Calculated properties

According to SevenNet-0+D3(BJ) (machine-learned potential), InGaSe$_2$ [R3m] (pressurized to 2 GPa) has a lowest optical phonon at the zone centre (negative if imaginary) of 34.70 cm⁻¹.
According to GGA-PBE, SrPtIn$_2$ [Cmcm] (sheared by +3% between the [001] and [100] axes) has a density of states within about 0.2 eV of the Fermi level of 0.440 states/eV per atom, an energy relative to the unstrained cell of 3.498 meV/atom and a shear stress of 1.478 GPa.
According to HSE06, a sheet of antimony(III) telluride (Sb$_2$Te$_3$) (isotropic in-plane strain of +1%) has an electron affinity of 4.46 eV.
According to GGA-PBEsol, GaAlAs2 [R3m] (-1.6% biaxial strain in the (0001) plane) has a lattice constant a of 3.948 Å, a lattice constant c of 39.60 Å, a density of 4.597 g/cm³, a mean distance to the nearest neighbour of 2.431 Å, a shortest distance from Al to its first shell of neighbours of 2.432 Å and a longest distance from Al to its first shell of neighbours of 2.459 Å.
According to LAK, BiRuO$_3$ [R3c] (sheared by +2.25% between the [0001] and [1$\bar{1}$00] axes) has a density of states within about 0.2 eV of the Fermi level of 0.610 states/eV per atom.
At the GGA-PBE level, SnAl$_2$ [Immm] (under biaxial strain of -1.6% in the (010) plane) (remark: doubtful) shows an energy relative to the unstrained cell of 4.259 meV/atom.
At the GGA-PBEsol level, Co$_2$Au [P6$_3$/mmc] (pressurized to 6 GPa) shows a density of states within about 0.2 eV of the Fermi level of 1.529 states/eV per atom, a spin polarisation near the Fermi level of -78.74 % and a largest spin moment on one atom of 1.781 μB.
According to HSEsol, FeNiF$_4$ [Cmmm] has a net magnetic moment of 0.33 μB/atom.
At the GGA-PBEsol level, α-sodium cobalt oxide (uniaxial [1$\bar{1}$00] strain of +1%) shows a lowest optical phonon at the zone centre (negative if imaginary) of 196.1 cm⁻¹.
At the r²SCAN level, GeSi$_3$O$_8$ [C2/m] shows a mean electron effective mass of 0.47 m_e.
At the optB88-vdW level, HfSSe [P3m1] shows an elastic constant C33 of 41.22 GPa and an elastic constant C44 of 10.87 GPa.
According to GGA-PBEsol, Cu2CdSnO4 [P312] (+1% biaxial strain in the (10-10) plane) has a theoretical band gap of 0.00 eV.
At the GGA-PBE level, Co$_4$HfTiGe$_4$ [Cmmm] shows a lowest optical phonon at the zone centre (negative if imaginary) of 54.35 cm⁻¹.
According to PBE0, magnesium germanium nitride (MgGeN$_2$) [P3m1] (under biaxial strain of +2% in the (0001) plane) has a theoretical smallest direct gap of 1.886 eV. Experimentally, MgGeN2 (Pna21) has a band gap of 4.28 eV (film, optical transmittance).
According to GGA-PBE, Ru$_4$PbSi$_3$ [R3] has a volume of 14.9 Å³/atom.
According to revTPSS, InGa$_3$Al$_2$N$_6$ [Cm] (remark: doubtful: it includes the strain energy of another functional's geometry) has a formation energy of -0.67 eV/atom.
According to PET-OMAD-S (machine-learned potential), TiPtSi$_2$ [Pm] (uniaxial [100] strain of +2%) has a volume of 15.2 Å³/atom.
According to GGA-PBE, HfTiV$_2$O$_8$ [P2] (under biaxial strain of +1.6% in the (001) plane) has a volume of 12.1 Å³/atom.
According to GGA-PBEsol, barium zirconate (BaZrO$_3$) [I4/mcm] has a density of 6.236 g/cm³, a mean distance to the nearest neighbour of 2.262 Å, a lattice constant a of 5.927 Å, a lattice constant c of 8.385 Å and a mean distance from the Ba site to its 8 nearest neighbours of 2.944 Å. As measured, BaZrO3 (cubic, Pm-3m) has a density of 6.26 g/cm³ (theoretical density).
At the PET-MAD-S 1.6+D3(BJ) (machine-learned potential) level, AsSbSeTe$_2$ [Cm] shows a lowest optical phonon at the zone centre (negative if imaginary) of 31.81 cm⁻¹.
At the PET-OMat-S+D3(BJ) (machine-learned potential) level, Sb$_4$SeTe$_5$ [R$\bar{3}$m] shows a lowest optical phonon at the zone centre (negative if imaginary) of 22.39 cm⁻¹.
According to GW (G₀W₀@PBE), LiCaGaP2 [I-4m2] has a theoretical smallest direct gap of 1.532 eV.
At the GGA-PBEsol level, CoPtCu [I4mm] shows a density of states within about 0.2 eV of the Fermi level of 0.919 states/eV per atom, a mean Fermi velocity of 3.295 10⁵ m/s, a spin polarisation near the Fermi level of -62.06 % and a largest spin moment on one atom of 1.923 μB.
At the GGA-PBEsol level, Zn2SiO4 [I-42d] (remark: without LO-TO splitting) shows a highest zone-center phonon frequency of 909 cm-1.
According to SevenNet-0 (machine-learned potential), a sheet of Mn$_4$Se$_3$Te (uniaxial Δa/a$_0$ = -0.75%, with a the shortest lattice vector) has an energy relative to the unstrained cell of 0.227 meV/atom and a uniaxial stress, positive in tension of -0.291 N/m.
According to HSE06@PBE, 4H-zinc sulphide (under biaxial strain of +2.4% in the (0001) plane) has a theoretical band gap of 2.94 eV. As measured, unstrained ZnS (4H, P63mc) has a band gap of 3.85 eV.
At the CHGNet 0.3.0 (machine-learned potential) level, Ca$_2$PI [R$\bar{3}$m] (uniaxial [11$\bar{2}$0] strain of -1.2%) shows a volume of 30.1 Å³/atom. When unstrained Ca2PI (R-3m) is measured, the volume is 29.75 Å³/atom (diffraction).
At the LDA level, rutile molybdenum dioxide [P4$_2$/mnm] shows a largest spin moment on one atom of 0.001 μB.
According to GGA-PBEsol, beta-tin has a density of states within about 0.2 eV of the Fermi level of 0.468 states/eV per atom, a mean Fermi velocity of 12.94 10⁵ m/s, a Drude plasma energy (mean over directions) of 9.193 eV, a Drude plasma energy (in the basal plane) of 9.483 eV, a Drude plasma energy (along c) of 8.584 eV and a resistivity times mean free path, ρλ (mean over directions) of 8.194 10⁻¹⁶ Ω m².
According to AM05, SrMnO3 [Pm-3m] (remark: not the ground state; doubtful: it includes the strain energy of another functional's geometry) has an energy relative to the C2221 structure of 47.75 meV/atom.
According to optB88-vdW, ScGaN2 [R-3m] has a theoretical band gap of 1.50 eV.
At the PET-OMat-S (machine-learned potential) level, Ta$_2$NbP$_3$ [P$\bar{6}$] shows a volume of 18.0 Å³/atom.